With PET-MAD-S 1.6 (machine-learned potential), we obtain for BGa2N3 in R3 a volume of 9.3 Å³ per atom. Calculations on C3Ta2W in C2/m (at 15 gigapascals) with PET-MAD-S 1.6 (machine-learned potential) yield a volume of 10.4 Å³ per atom. Calculations on BaF4Sr in P4/nmm (biaxially strained by +1% in the (001) plane) with DFT (PBEsol) yield a volume of 17.8 Å³ per atom. Calculations on AlGa2InP4 in Pm (biaxially strained by +1% in the (010) plane) with GFN1-xTB (tight binding) yield a volume of 23.2 Å³ per atom. With PET-OMat-S (machine-learned potential), we obtain for GePt2SiTi2 in P-4m2 (biaxially strained by +1.5% in the (001) plane) a volume of 17.7 Å³ per atom. With DFT (PBE), we obtain for O3PbZr in Amm2 (biaxially strained by -1.5% in the (100) plane) a volume of 14.7 Å³ per atom. When unstrained O3PbZr (Amm2) is measured, the volume is 14.36 Å³/atom (diffraction). With DFT (PBE), we obtain for La2Ni3Ge5 in Ibam a volume of 17.9 Å³ per atom. With MACE-MPA-0+D3(BJ) (machine-learned potential), we obtain for O7Sc3Ta in C222_1 (biaxially strained by +1.6% in the (010) plane) a volume of 12.0 Å³ per atom. With PET-MAD-S 1.6 (machine-learned potential), we obtain for BaF3Na in Pm-3m a volume of 14.8 Å³ per atom. With DFT-LDA, we obtain for BiGaIn2Sb2 in Imm2 (uniaxial strain ∥ [001]: -3%) a volume of 32.8 Å³ per atom. With DFT (PBE), we obtain for G-phase Co16Si7Ta6 a volume of 12.0 Å³ per atom. With PET-OMat-S (machine-learned potential), we obtain for GaInP2 in P3m1 (uniaxial strain ∥ [11-20]: +3%) a volume of 24.0 Å³ per atom. With PET-OMAD-S+D3(BJ) (machine-learned potential), we obtain for HfO8Zr3 in P4/mmm (at 3 gigapascals) a volume of 10.5 Å³ per atom. Calculations on CGeSnTa in P3m1 with rev-vdW-DF2 yield a volume of 19.5 Å³ per atom. With DFT (PBE), we obtain for C2Ge3Si5 in I-4m2 a volume of 16.8 Å³ per atom. Calculations on CuPt-ordered AlGaAs2 in R3m with PET-OMat-S (machine-learned potential) yield a volume of 23.7 Å³ per atom. Calculations on Al2Ga2O8Si in C2/m with DFT (PBEsol) yield a volume of 10.0 Å³ per atom. With PBE+U, we obtain for C2NiO6Sr in R-3m a volume of 11.8 Å³ per atom. With DFT (PBEsol), we obtain for AlAs2In in F-43m a volume of 25.5 Å³ per atom. With GFN1-xTB (tight binding), we obtain for SnGe7 in P-43m a volume of 25.2 Å³ per atom. Calculations on HfRh3 in Pm-3m (biaxially strained by -3.6% in the (001) plane) with SevenNet-l3i5 (machine-learned potential) yield a volume of 15.0 Å³ per atom. Experiment gives unstrained HfRh3 (Pm-3m) a volume of 14.96 Å³/atom (diffraction). Calculations on Al2AsP in R3m with PET-OMat-S (machine-learned potential) yield a volume of 22.2 Å³ per atom. With MACE-MPA-0 (machine-learned potential), we obtain for AlRu in R-3m a volume of 13.9 Å³ per atom. Experiment gives AlRu (Pm-3m) a volume of 13.39 Å³/atom (diffraction). Calculations on Zr4Hf3N7 in C2/m with r2SCAN meta-GGA yield a volume of 11.8 Å³ per atom.